First-principles data

With optB86b-vdW, we obtain for BaAgAu2Zn in I-4m2 a V/N of 23.5 Å³/atom. Calculations on tetragonal Ca$_{4}$PBiO in I4mm, No. 107 with r2SCAN yield a V/N of 24.5 Å³/atom. With MS-PBEl, we obtain for rhombohedral AlB in R3m, No. 160 a V/N of 11.3 Å³/atom. Calculations on monoclinic GaTeCl in P2$_{1}$/m, No. 11 with r2SCAN+D3(BJ)-ATM+SOC yield a V/N of 30.3 Å³/atom. When GaTeCl (Pnnm) is measured, the volume is 28.80 Å³/atom (diffraction). With r2SCAN, we obtain for K3AlP2 in Ibam (+2.4% biaxial strain in the (001) plane) a V/N of 30.0 Å³/atom. In experiments on unstrained K3AlP2 (P-1), the volume is 29.67 Å³/atom (diffraction). Calculations on rhombohedral Zn$_{3}$Ni$_{3}$Si in R-3m, No. 166 with r2SCAN+rVV10 yield a V/N of 12.4 Å³/atom. With r2SCAN, we obtain for rhombohedral Al$_{2}$Ga$_{2}$BP$_{5}$ in R3m, No. 160 a V/N of 18.7 Å³/atom. With r2SCAN+SOC, we obtain for hexagonal SnGaTi$_{4}$ in P-6m2, No. 187 (biaxially strained by -4.5% in the (11-20) plane) a V/N of 16.1 Å³/atom. Calculations on tetragonal AlIn$_{2}$P$_{2}$As in I-4m2, No. 119 (pressurized to 3 GPa) with PBEsol yield a V/N of 23.5 Å³/atom. With PBEsol, we obtain for orthorhombic PdPt$_{4}$Cr in Pmmm, No. 47 a V/N of 14.4 Å³/atom. With r2SCAN, we obtain for Sc3In3AlGaN8 in P2/m, monoclinic a V/N of 11.3 Å³/atom. With PBEsol, we obtain for rhombohedral AlGaSc$_{3}$N$_{5}$ in R3m, No. 160 (under uniaxial strain of +1.5% in the [0001] direction) a V/N of 13.0 Å³/atom.